DFT results

DFT-r2SCAN run on Al7Ag2Ca3(01-15) surface [R-3m] finished: work function = 3.52 eV
DFT-r2SCAN run on B20 manganese monosilicide(100) surface finished: oxygen adsorption energy calculated with the r²SCAN functional = -0.82 eV, carbon adsorption energy calculated with the r²SCAN functional = 2.13 eV, r2SCAN adsorption energy of C relative to that of O = 2.95 eV
DFT-HSE06 run on neodymium hafnate (Nd2Hf2O7) [Fd-3m] (remark: 4f levels left out) finished: theoretical smallest direct gap = 5.51 eV, bandgap calculated with spin–orbit coupling (SOC) = 5.42 eV [expt.: band gap 5.0 eV (single crystal, ultraviolet absorption)]
r2SCAN+rVV10 run on KLaTe2 [R-3m], (10-14) surface (remark: about 0.5 eV less on a face of like energy) finished: electron affinity (semilocal DFT) = 3.02 eV, ionization potential (semilocal DFT) = 4.94 eV
DFT-r2SCAN run on Ag2Pt3Ca [P6/mmm] finished: net magnetization = 0.00 μB per atom
DFT-r2SCAN run on Pd5Fe3 [Cmmm] finished: volumetric mass density = 10.32 g/cm^3, energy above the convex hull of competing phases = 19 meV per atom, cohesive energy = 4.45 eV/atom, total DOS at the Fermi energy = 0.61 per eV per atom
DFT-r2SCAN run on GeSi31O64 [C2] finished: volumetric mass density = 2.38 g/cm^3, energy above the convex hull of competing phases = 10 meV per atom, cohesive energy = 6.42 eV/atom
DFT-r2SCAN run on Au2AgCu [P4/mmm] finished: B0 = 140 GPa
DFT-r2SCAN run on Sc7YLa8O24(02-3) surface [P-1] finished: γ_surf = 1.20 J m-2
DFT-r2SCAN run on Cu2PdTi [Pmmn] finished: formation energy from the elements = -0.31 eV/atom
DFT-r2SCAN run on GdCl3 [P63/m] finished: volumetric mass density = 4.46 g/cm^3, energy above the convex hull of competing phases = -806 meV per atom, cohesive energy = 4.58 eV/atom [expt.: density 4.52 g/cm³]
scattering in proportion to the density of states in r2SCAN with spin-orbit coupling run on KAlSb4 [Pnma], temperature: 300, doping: 20 finished: thermopower at 300 K for electron doping of 10²⁰ cm⁻³ in the DOS scattering model = 25 μV K⁻¹, p-type Seebeck coefficient S (10²⁰ cm⁻³, 300 K, DOS-proportional scattering) = 14 μV K⁻¹
r2SCAN+rVV10 run on SnZnCuAgTe4(123) surface [I-4] finished: γ_surf = 0.49 J m-2
DFT-r2SCAN run on Ta2S3 [P21/m] finished: elongation of the equilibrium morphology = 1.01, flatness of the equilibrium crystal shape = 3.04, percentage area of the main crystallographic form in the equilibrium habit = 61 %, average surface energy γ_avg of the Wulff particle = 0.45 J m-2, ΔEf (5 nm particle) = -1.066 eV/atom, degree of sphericity of the equilibrium crystal habit = 0.71
DFT-r2SCAN run on sulvanite-type copper tantalum selenide, neutral copper vacancy defect, Cu-rich conditions finished: defect formation energy = 1.00 eV
r2SCAN+rVV10 run on CuSr2F6 [Cmce] finished: formation energy from the elements = -3.48 eV/atom
DFT-PBEsol run on Mo3Se4 [R-3] finished: net magnetization = 0.00 μB per atom
DFT-r2SCAN run on BaZnOTe [P63mc] finished: net magnetization = 0.00 μB per atom
r2SCAN+rVV10 run on Ba6Bi13Se26 [Pm] finished: net magnetization = 0.00 μB per atom
RPBE run on TaHf2Si2(201) surface [P4/mbm] (remark: on (201)) finished: DFT-RPBE CO dissociation barrier starting from the gas-phase molecule = 0.00 eV
r2SCAN+rVV10 run on Sn2Sc2Sr2O [I4/mmm] finished: net magnetization = 0.00 μB per atom
DFT-PBEsol run on Ti3B2(301) surface [P4/mbm] finished: work function = 3.78 eV
DFT-r2SCAN run on Au4Cu [R-3m] finished: G = 22 GPa, Young's modulus = 62 GPa
DFT-r2SCAN run on Pt5TaTi2 [P4/mmm] (remark: the magnetic order is undecided) finished: site magnetic moment (max.) = 0.79 μB, magnetic polarization J = 0.00 T, absolute spin polarisation at the Fermi level = 0.00 %, magnetic energy difference ΔE = E_other − EFM (lowest-energy other order) = -2 meV per magnetic atom